## aluminum nitride
HSE06@PBE results
computed E$_g$: 5.4 eV
experiment: band gap = 6.2 eV (2H, direct)

## Al$_8$SbAs$_5$Bi$_2$ (space group I$\bar{4}$2m)
mBJ results
computed E$_g$: 1.1 eV

## Ga8Te3Se3S2 (space group Pm)
r2SCAN+D3(BJ) results
computed E$_g$: 1.1 eV

## copper(I) iodide (space group P3m1), two-dimensional structure, thickness 1 layer
PBEsol+D3(BJ) results
computed E$_g$: 2.0 eV
experiment: bulk CuI (F-43m): band gap = 3.0 eV (approximate)

## HfPdSi (space group Pnma)
HSE03 results
computed E$_g$: 0.0 eV

## rock-salt lithium hydride
PW91 results
computed E$_g$: 3.0 eV

## CuAu-type In$_{0.5}$Ga$_{0.5}$P
GW (G₀W₀@PBE) results
computed E$_g$: 1.6 eV
experiment: In0.5Ga0.5P (phase not stated): band gap = 1.86 eV (lattice-matched to GaAs; varies with ordering)

## hexagonal-diamond Ge (space group P63/mmc), (11-20) surface, 10.0 Å film, hydrogen-capped
rSCAN results
computed E$_g$: 1.3 eV

## HfTi$_2$Si$_3$C$_6$(010) surface (space group Cm), thickness t = 14.5 Å
GGA-PBE results
computed E$_g$: 0.5 eV

## Cs$_2$Pb$_2$BrCl$_5$ (space group I4/mmm)
HSE06@PBE results
computed E$_g$: 2.4 eV

## Co$_3$ZnSi$_5$(11$\bar{2}$0) surface (space group P3m1), thickness t = 7.6 Å
WC results
computed E$_g$: 0.0 eV

## Nb$_4$Te$_3$SSe$_4$, two-dimensional structure
LDA results
computed E$_g$: 0.0 eV

## GaAlO3 (space group R3c), (11-20) surface, 4.9 Å film
HSE06@PBE results
computed E$_g$: 3.5 eV
experiment: GaAlO3 (alloy, R-3c): band gap = 6.45 eV (film, XPS energy-loss onset)

## barium chloride, (10$\bar{1}$0)-oriented film, around 14 Å in thickness
PBEsol+SOC results
computed E$_g$: 4.6 eV

## Li$_2$TaNbO$_6$(11$\bar{2}$0) surface (space group R$\bar{3}$), thickness t = 10.3 Å
r²SCAN results
remark: doubtful: the cells may differ in a second way, such as a distortion that only some of them made, so their differences needn't come from the stated change
computed E$_g$: 3.7 eV

## rock-salt strontium oxide(001) surface (space group Fm$\bar{3}$m), thickness t = 13.0 Å
LAK results
computed E$_g$: 2.7 eV
experiment: bulk SrO (Fm-3m): band gap = 5.7 eV

## SnSi$_2$ (space group Cm)
HSE06 results
computed E$_g$: 0.7 eV

## CdZnSe2 (space group R3m), (11-20) surface, 4.1 Å film
HSE06@PBE results
computed E$_g$: 3.0 eV
experiment: bulk CdZnSe2 (alloy, F-43m): band gap = 2.1 eV (experimental value quoted from Adachi's 2009 compilation)

## InGa$_2$P$_3$(010) surface (space group Imm2), thickness t = 17.7 Å
GGA-PBE results
computed E$_g$: 0.9 eV

## Sn$_3$SiGeC$_3$(11$\bar{2}$0) surface (space group R3m), thickness t = 3.6 Å
GGA-PBE results
remark: doubtful: the gap is so narrow that the bands may be crossed or inverted
computed E$_g$: 0.0 eV

## LiAgF$_2$(110) surface (space group I$\bar{4}$2d), thickness t = 5.5 Å
GLLB-SC results
computed E$_g$: 5.0 eV

## Ga8P7Sb (space group Cm)
HSE06@PBE results
computed E$_g$: 0.9 eV

## ZrSnO4 (space group P21/c)
HSE06@PBE results
computed E$_g$: 4.6 eV

## SiSe2 (space group Fdd2)
HSE06@PBE results
computed E$_g$: 3.4 eV
experiment: SiSe2 (phase not stated): band gap = 2.4 eV

## K$_2$NaCoF$_6$ (space group F$\bar{4}$3m)
PBE+U results
computed E$_g$: 0.0 eV

## ScSbSe$_2$Te (space group R3m)
HSE06 results
computed E$_g$: 0.8 eV

## barium zinc oxysulfide(100) surface (space group Cmcm), thickness t = 7.8 Å
HSEsol results
computed E$_g$: 3.2 eV
experiment: bulk BaZnOS (Cmcm): optical gap = 3.9 eV (give or take 0.3, at an unstated temperature, by diffuse-reflectance spectroscopy)

## gallium niobate(110) surface (space group C2/m), thickness t = 7.2 Å
GGA-PBEsol results
computed E$_g$: 3.5 eV

## HfTiO4 (space group P21212), (010) surface, 7.6 Å film
r²SCAN results
computed E$_g$: 3.0 eV
experiment: HfTiO4 (orthorhombic, Pbcn): optical gap = 3.42 eV (film, annealed, indirect allowed transition, XPS Hf:Ti 0.38:0.62, optical absorption)

## Ge$_2$Sb$_2$Se$_5$ (space group P$\bar{3}$m1), two-dimensional structure, layer count 2
rev-vdW-DF2 results
computed E$_g$: 0.3 eV

## CdZnSeTe (space group R3m), (11-20) surface, 6.4 Å film
HSE06 results
computed E$_g$: 2.5 eV

## beryllium oxide(001) surface (space group P4$_2$/mnm), thickness t = 4.0 Å
HSEsol results
computed E$_g$: 6.4 eV
experiment: bulk BeO (wurtzite, P63mc): band gap = 10.6 eV